Computed values

formula; symmetry; theory; result; measured
hexagonal close-packed rhenium; -; r2SCAN meta-GGA; computed band gap 0.00 eV; band gap 0 eV (a metal, no gap)
Ta9Ru7; Pm-3m; r2SCAN meta-GGA; "largest atomic moment 0.40 μB; magnetisation 0.10 T; size of the spin polarisation at Fermi level 52 %; lead of parallel spins over the best other order 6 meV per magnetic atom"; -
MoIr3BeSi2; Pnma; GGA-PBEsol; "density 13.83 g/cm³; energy above competing phases 113 meV/atom; states at Fermi level 0.39 per eV per atom"; -
SnZn2SiP4; I-4; r2SCAN meta-GGA; "density 4.03 g/cm³; energy above competing phases 9 meV/atom; cohesive energy 3.38 eV/atom"; -
Bi2SnLiSb; R-3m; r²SCAN+rVV10; volume 29.9 Å³ per atom; -
Rh8La3Ca; R3m; r2SCAN meta-GGA; "density 9.60 g/cm³; energy above competing phases -2 meV/atom; cohesive energy 5.44 eV/atom; states at Fermi level 0.61 per eV per atom"; -
Fe8K2CsTe8; Cm; r²SCAN+DMFT at 600 K with a fixed double counting; "resistivity's change with a tenth of the assumed scattering rate 1 %; paramagnet's power factor at 600 K by DMFT 0.1 μW/(cm K²); paramagnet's electronic thermal conductivity at 600 K by DMFT 1.5 W/(m K)"; -
AgGaTeS; Cc; HSE06 hybrid DFT; computed band gap 1.58 eV; -
Al4Mg2Ca3Si4P2; C2/m; r2SCAN meta-GGA; bulk modulus 65 GPa; -
RuAs3; Im-3; r2SCAN meta-GGA; "density 7.02 g/cm³; energy above competing phases 111 meV/atom; cohesive energy 3.95 eV/atom; states at Fermi level 0.84 per eV per atom"; -
RuPt2; P4/nmm; r²SCAN+rVV10; volume 14.5 Å³ per atom; -
Pt5Mg6H7(40-1) surface; C2/m; r2SCAN meta-GGA; surface energy 0.81 J/m²; -